When FrI₂K (R-3m) (under biaxial strain of +3% in the (0001) plane, other dimensions fixed) is calculated with DFT-r2SCAN, the static dielectric constant is 6. Experiment gives unstrained CaO (Fm-3m) a static permittivity of 11.8 (283 K, dielectric measurement at 2 MHz). When quicklime (CaO) (under biaxial strain of +1.6% in the (111) plane, other dimensions fixed) is calculated with DFT-r2SCAN, the static dielectric constant is 15. When Hf3N4 (amorphous) is measured, the static permittivity is 30 (film, grown by atomic layer deposition). When hafnium(IV) nitride (Hf₃N₄) (C2/m) (-1.5% (001) biaxial strain) is calculated with DFT-PBEsol (remark: doubtful), the static dielectric constant is 39. In the lab, unstrained BaO2 (C11, I4/mmm) shows a static permittivity of 10.7 (at 2 MHz). When tetragonal BaO2 (I4/mmm) (+2.4% shear strain between [001] and [110]) is calculated with DFT-PBEsol, the static dielectric constant is 16. We ran DFT-r2SCAN on strontium metavanadate (SrV₂O₆) (C2/m) (+0.8% (010) biaxial strain) and found that its static dielectric constant is 20. Experimentally, KTa0.50Nb0.50O3 (alloy) has a static permittivity of 290 (at 12.5 GHz, 350 nm film on R-plane sapphire, resonant cavity). When K₂NbO₆Ta (Imm2) (under biaxial strain of +2% in the (010) plane, other dimensions fixed) is calculated with DFT-PBEsol, the static dielectric constant is 66. We ran DFT-r2SCAN on Cd5MgS4TeSe (Pm) (remark: doubtful) and found that its static dielectric constant is 9. We ran DFT-PBEsol on As₂Rh₂SSe (P2₁) and found that its static dielectric constant is 25. We ran DFT-PBEsol on Ir4As4Te3Se (R3) and found that its static dielectric constant is 25. When CaF₈Y₂ (C2/m) is calculated with r2SCAN+D3(BJ), the static dielectric constant is 8. When In3Ga2AlP6 (P3m1) is calculated with DFT-PBEsol (remark: doubtful), the static dielectric constant is 13. We ran DFT-PBEsol on BGa₅P₆ (Pmm2) (remark: doubtful) and found that its static dielectric constant is 13. We ran DFT-r2SCAN on Ga₂SSe₂TeZn (P1) and found that its static dielectric constant is 10. We ran DFT-PBEsol on Al4BAs3Sb2 (Cm) (remark: doubtful) and found that its static dielectric constant is 13. We ran DFT-PBEsol on MgZn5S4Se2 (P3m1) and found that its static dielectric constant is 9. When chalcopyrite ZnSiAs2 (I-42d) (at 2 GPa) is calculated with DFT-r2SCAN, the static dielectric constant is 12.